Computed values

At the PBEsol level, GaInScN3 (P3m1) (remark: without LO-TO splitting) shows a highest-frequency Γ mode without LO–TO splitting of 619 cm^-1.
At the PBEsol level, delta-AlLiO2 (remark: without LO-TO splitting) shows a highest-frequency Γ mode without LO–TO splitting of 633 cm^-1.
At the PBEsol level, defect chalcopyrite Ga2ZnSe4 (remark: without LO-TO splitting) shows a highest-frequency Γ mode without LO–TO splitting of 254 cm^-1. Experimentally, it has a highest zone-centre phonon of 259 cm⁻¹ (room-temperature Raman).
According to PET-OMat-S (machine-learned potential), Al2AsSb (P-4m2) ((001) in-plane biaxial strain of -1%) (remark: without LO-TO splitting) has a highest-frequency Γ mode without LO–TO splitting of 354 cm^-1.
At the PET-OMat-S (machine-learned potential) level, hcp Cd (remark: without LO-TO splitting) shows a highest-frequency Γ mode without LO–TO splitting of 102 cm^-1.
According to PBEsol, zinc-blende AlP (F-43m) (at p = 1.5 GPa) (remark: without LO-TO splitting) has a highest-frequency Γ mode without LO–TO splitting of 444 cm^-1. Measurements on AlP (zincblende, F-43m) at ambient pressure find a zone-centre TO phonon of 54.5 meV.
According to PBEsol, C15 Laves phase Pt2Ba (remark: without LO-TO splitting) has a highest-frequency Γ mode without LO–TO splitting of 176 cm^-1.
According to PBEsol, CrSi2 (P6_422) (remark: without LO-TO splitting) has a highest-frequency Γ mode without LO–TO splitting of 483 cm^-1. In experiments on CrSi2 (P6422), the highest zone-centre phonon is 456 cm⁻¹ (the highest Raman-active mode, at 295 K, by Raman spectroscopy, on a single crystal).
According to PBE, antifluorite Ir2P (remark: without LO-TO splitting) has a highest-frequency Γ mode without LO–TO splitting of 316 cm^-1.
According to PBEsol, CuLuS2 (P3m1) (remark: without LO-TO splitting) has a highest-frequency Γ mode without LO–TO splitting of 349 cm^-1.
According to PBEsol, AlB2-type VB2 (remark: without LO-TO splitting) has a highest-frequency Γ mode without LO–TO splitting of 943 cm^-1.
According to PET-OMAD-S (machine-learned potential), pyrite-type PtBi2 (Pa-3) (remark: without LO-TO splitting) has a highest-frequency Γ mode without LO–TO splitting of 141 cm^-1.
At the r²SCAN level, MoWSi (F-43m) (same cell size and shape as WRuSi) (remark: without LO-TO splitting) shows a highest-frequency Γ mode without LO–TO splitting of 313 cm^-1.
At the PBEsol level, ZnCdSe2 (P-4m2) (at p = 2 GPa) (remark: without LO-TO splitting) shows a highest-frequency Γ mode without LO–TO splitting of 217 cm^-1.
At the MACE-MPA-0 (machine-learned potential) level, CoMoSi4 (P4/mmm) (remark: without LO-TO splitting) shows a highest-frequency Γ mode without LO–TO splitting of 428 cm^-1.
According to PBEsol, Al2PAs (P3m1) (remark: without LO-TO splitting) has a highest-frequency Γ mode without LO–TO splitting of 412 cm^-1.
At the PBE level, ZrHfN2 (P-6m2) (remark: without LO-TO splitting) shows a highest-frequency Γ mode without LO–TO splitting of 632 cm^-1.
According to PBEsol, Mg2CaSb2 (P-3m1) (remark: without LO-TO splitting) has a highest-frequency Γ mode without LO–TO splitting of 244 cm^-1.
According to PET-OMAD-S (machine-learned potential), B2 AuSc (remark: without LO-TO splitting) has a highest-frequency Γ mode without LO–TO splitting of 150 cm^-1.
At the PBEsol level, Cu2MoRu (P4/mmm) (remark: without LO-TO splitting) shows a highest-frequency Γ mode without LO–TO splitting of 259 cm^-1.
At the PET-OMAD-S (machine-learned potential) level, white tin (Sn) ((001) in-plane biaxial strain of -1.6%) (remark: without LO-TO splitting) shows a highest-frequency Γ mode without LO–TO splitting of 142 cm^-1. In experiments on unstrained Sn (beta-Sn, body-centred tetragonal, I41/amd), the highest zone-centre phonon is 125.1 cm⁻¹ (300 K, Raman scattering).
At the PBE level, NiAs-type NiTe (P6_3/mmc) (remark: without LO-TO splitting) shows a highest-frequency Γ mode without LO–TO splitting of 195 cm^-1.
According to PET-OMAD-S (machine-learned potential), AlGa2InP4 (P-42m) (remark: without LO-TO splitting) has a highest-frequency Γ mode without LO–TO splitting of 412 cm^-1.
At the PET-OMAD-S (machine-learned potential) level, Cu3Au-type SnPt3 (at p = 3 GPa) (remark: without LO-TO splitting) shows a highest-frequency Γ mode without LO–TO splitting of 178 cm^-1.